First-principles data

MgNi3S4 (space group P-43m) (+1.5% shear strain between [001] and [110]) was studied in PET-OMat-S (machine-learned potential) (remark: without LO-TO splitting), where its highest-frequency Γ mode without LO–TO splitting equals 444 cm⁻¹.
CsSnAlF6 (space group P1) was studied in DFT-HSE06 (remark: doubtful), where its direction-averaged hole mass mh (harmonic mean) equals 2.060 mₑ.
Within DFT (LDA), InGa2P2As (space group I-4m2) is found to have a volume per atom of 22.3 Å3/atom.
Within r²SCAN+SOC, Sc2Pt3Zn (space group P-3m1) is found to have a formation energy of -1.06 eV per atom.
Within GW (G0W0 from r²SCAN), Ca2MgS3 (space group P-3m1) is found to have a calculated band gap Eg of 4.55 eV.
Within DFT-PBEsol, RaAg2Cl6 (space group Immm) is found to have a Debye characteristic temperature from elastic data of 145.7 K.
Within AM05, InAl3PSb3 (space group R3m) (-3% [11-20] uniaxial strain) is found to have a volume per atom of 28.0 Å3/atom.
Within DFT-r2SCAN, MgZn3Se4 (space group P-43m) (in the unit cell of MgZn3S4) is found to have an average nearest-neighbor distance of 2.355 angstrom and an average Se-site bond length (4 nearest neighbors) of 2.364 angstrom.
Within r²SCAN+SOC, TiNb3C2P2 (space group P3m1) (remark: doubtful: it includes the strain energy of another functional's geometry) is found to have a formation energy of -1.01 eV per atom.
Within DFT-r2SCAN, KAuC2 (space group P42/mmc) (biaxial ε∥ = -2.4%, (001) plane) (remark: without LO-TO splitting) is found to have a highest-frequency Γ mode without LO–TO splitting of 2143 cm⁻¹. Experiment gives unstrained KAuC2 (P4/mmm) a highest zone-centre phonon of 1997 cm⁻¹ (powder, Raman).
Within DFT-r2SCAN, chalcopyrite copper indium telluride is found to have a formation energy of -0.37 eV per atom. Experimentally, it has a formation enthalpy of -107.1 kJ/mol.
Within DFT-PBEsol, SnGeS4 (space group I-4) is found to have a Debye characteristic temperature from elastic data of 190.5 K.
Within DFT (LDA), Sc8In2AlGa (space group Imm2) is found to have a D(E) averaged from about 0.4 eV below to about 0.4 eV above EF of 1.177 states/eV per atom.
Within PBE0, Ba2CrSbO6 (space group Fm-3m) is found to have a net magnetization of 0.30 μB/atom.
SrHg2In2 (space group I4/mmm) was studied in RPA@r²SCAN, where its formation energy equals -0.35 eV per atom.
CsNaSe (space group P-6m2) was studied in PET-OMAD-S (machine-learned potential), where its isotropic shear modulus μ (Hill approximation) equals 10.34 GPa, its isotropic Young's modulus in the Voigt–Reuss–Hill (VRH) scheme equals 26.01 GPa, its second-order elastic constant C11 equals 43.40 GPa, its second-order elastic constant C12 equals 25.38 GPa, its second-order elastic constant C13 equals -2.44 GPa and its second-order elastic constant C33 equals 39.83 GPa.
Within DFT-r2SCAN, δ′-NbN (space group P63/mmc) (-0.8% uniaxial strain along [0001]) is found to have a mean ε_trans of 0.158 %.
Within DFT-r2SCAN, Lu4S4TeSe (space group C2/m) (on the lattice of Y4S4TeSe) is found to have a softest optical mode frequency at q = 0 (negative if unstable) of 31.93 cm⁻¹.
GaAlBP3 (space group Imm2) was studied in PET-MAD-S 1.6 (machine-learned potential) (remark: without LO-TO splitting), where its highest-frequency Γ mode without LO–TO splitting equals 662 cm⁻¹.
iron monosilicide (space group Pm-3m) (ε_biax = +2% in the (111) plane, all other strains zero) was studied in DFT-r2SCAN, where its average nearest-neighbor distance equals 2.361 angstrom, its smallest first-neighbour distance of silicon equals 2.361 angstrom and its maximum first-shell bond length around silicon equals 2.403 angstrom.
Within GLLB-SC, MgPb2SnSe4 (space group C2/m) (at 2 GPa) is found to have a calculated lowest direct bandgap of 0.953 eV.
Within SevenNet-l3i5 (machine-learned potential), ScIn3O6 (space group P-6m2) is found to have an isotropic shear modulus μ (Hill approximation) of 51.56 GPa, an isotropic Young's modulus in the Voigt–Reuss–Hill (VRH) scheme of 138.2 GPa, a second-order elastic constant C11 of 227.2 GPa, a second-order elastic constant C12 of 149.7 GPa, a second-order elastic constant C13 of 86.24 GPa and a second-order elastic constant C33 of 208.5 GPa.
platinum diselenide (space group R-3m) (at 2 GPa) was studied in r²SCAN+D3(BJ) (remark: without LO-TO splitting), where its highest-frequency Γ mode without LO–TO splitting equals 233 cm⁻¹.
Pt5Sn (space group P-1) was studied in optB88-vdW, where its D(E) averaged from about 0.4 eV below to about 0.4 eV above EF equals 0.800 states/eV per atom.
Within SevenNet-l3i5 (machine-learned potential), BiAlPAs (space group R3m) (remark: without LO-TO splitting) is found to have a highest-frequency Γ mode without LO–TO splitting of 385 cm⁻¹.
Within PET-OMAD-S (machine-learned potential), Ba2Ag (space group I4/mmm) is found to have a volume per atom of 40.8 Å3/atom.
Within DFT-PBEsol, Na2Fe2OS2 (space group I4/mmm) is found to have a second-order elastic constant C13 of 16.75 GPa, a second-order elastic constant C33 of 86.08 GPa, a second-order elastic constant C44 of 18.74 GPa, a maximum atom-resolved spin moment of 2.803 μ_B, a VRH Poisson's ratio of 0.222 and a longitudinal acoustic velocity (polycrystalline average) of 4.861 km s⁻¹.
Hg3ZnSe4 (space group I-42m) was studied in DFT-PBEsol, where its formation energy equals -0.32 eV per atom.
Within DFT-PBEsol, LaRuZn (space group P-6m2) (remark: doubtful) is found to have an average Fermi velocity of 3.233 10⁵ m/s.
TlSrFCl2 (space group P21/m) was studied in rev-vdW-DF2, where its calculated lowest direct bandgap equals 4.149 eV.
Within DFT-r2SCAN, HfSn2GeO8 (space group Cmm2) is found to have a me* of 0.29 mₑ.
MgCdSi2Sb3As (space group P1) was studied in r²SCAN+rVV10 (remark: doubtful: it includes the strain energy of another functional's geometry), where its formation energy equals -0.07 eV per atom.